Calculated properties

crystal	symmetry	case	method	remark	result	expt.
In4PAs3	P-4m2, tetragonal	-	DFT (r2SCAN)	-	elastic tensor component C33 86.57 GPa; elastic tensor component C44 40.23 GPa; Poisson's ratio from the Hill-averaged bulk and shear moduli 0.285; empirical Vickers hardness estimate 4.581 GPa; isotropic aggregate V_P 4.346 km s⁻¹; shear sound speed (polycrystalline) 2.383 km s⁻¹	-
CsRbPdF4	Pmmm, orthorhombic	-	r²SCAN+SOC	-	ΔH_f -2.38 eV per atom	-
SrVF6	R-3m, rhombohedral	-	DFT (r2SCAN)	-	mean atomic volume 12.7 Å³/atom	-
calcite-type SrCO3	R-3c	-	DFT (PBEsol)	-	maximum phonon frequency at Γ (simulation cell) 1426 1/cm	-
Mg2LaPt2	I4/mmm	-	rVV10	-	mean atomic volume 21.9 Å³/atom	-
InGaAl2Sb2As2	Cm, monoclinic	-	optB88-vdW	-	electronic density of states near the Fermi level (within about 0.4 eV) 0.442 states/eV per atom	-
Ba2AgAuSb2	Pc	-	DFT (PBEsol)	-	lowest zone-center optical phonon frequency (negative if imaginary) 43.97 1/cm	-
Ba2La2O2SeS2	C2/m	-	SevenNet-0 (machine-learned potential)	-	K_0 35 GPa	-
V2Fe	Cmcm, orthorhombic	-	OFR2	-	theoretical band-gap energy 0.00 eV	-
CdHg4Zn3Te8	R3m, rhombohedral	-	hybrid DFT (HSE06)	-	effective mass of electrons 0.05 mₑ	-
Mg4Te3S	P-43m, cubic	-	PET-MAD-S 1.6 (machine-learned potential)	-	ΔH_f -1.20 eV per atom	-
Pd2PtSn4	C2/m, monoclinic	-	SG4	-	mean atomic volume 20.2 Å³/atom	-
KBiS2	R3m, rhombohedral	under an applied pressure of 3 GPa	evGW0@PBEsol	-	theoretical band-gap energy 2.24 eV	KBiS2 (R-3m) at ambient pressure: band gap = 1.55 eV (powder, diffuse reflectance)
ilmenite-type MgGeO3	-	-1% [0001] uniaxial strain	DFT (r2SCAN)	-	lowest zone-center optical phonon frequency (negative if imaginary) 206.6 1/cm; average high-frequency dielectric constant 3.383; long-wavelength index of refraction (isotropic average) 1.839; birefringence (n_e − n_o) -0.087	unstrained MgGeO3 (phase not stated): refractive index = 1.759 (at 589 nm, greatest principal value)
Y2Rh	Fm-3m, cubic	-	DFT (r2SCAN)	doubtful: this method may have relaxed the cell to another structure than the given one; without LO-TO splitting	highest-frequency Γ mode without LO–TO splitting 188 1/cm	-
Pb2ZnO2I2	C2/m, monoclinic	-	hybrid DFT (HSE06)	-	theoretical band-gap energy 3.13 eV	-
CdSb2S4	C2/m, monoclinic	-	r²SCAN+D3(BJ)	-	theoretical density 4.691 g/cm3; average distance from each atom to its closest neighbor 2.539 angstrom; unit-cell parameter a 13.05 angstrom; unit cell dimension b 3.867 angstrom; lattice constant c 14.96 angstrom; lattice parameter β (conventional cell) 114.7 °	-
VRuIr2O8	Immm, orthorhombic	-	hybrid DFT (HSE06)	-	theoretical band-gap energy 0.00 eV	-
Ru2Si	P-62m, hexagonal	same cell size and shape as Co2Si	DFT (r2SCAN)	-	electronic density of states near the Fermi level (within about 0.2 eV) 0.512 states/eV per atom	-
CaAgGa2Si	Imm2, orthorhombic	same cell size and shape as CaCuGa2Si	DFT (r2SCAN)	-	λ 0.264; 300 K electron mean free path 17.88 nm	-
Mg2ZnO3	I4/mmm, tetragonal	+2.4% [110] uniaxial strain	DFT (PBEsol)	-	strain energy per atom 3.207 meV per atom; stress along the uniaxial loading direction (positive for tension) 4.516 GPa	-
CsSbCl6	R-3	+1.2% biaxial strain in the (0001) plane	DFT (r2SCAN)	without LO-TO splitting	highest-frequency Γ mode without LO–TO splitting 322 1/cm	-
Cs2CuCl	Cmcm	-	DFT (r2SCAN)	-	ΔH_f -0.93 eV per atom	-
TaNbMo8	P-1, triclinic	-	BEEF-vdW	-	mean atomic volume 16.3 Å³/atom	-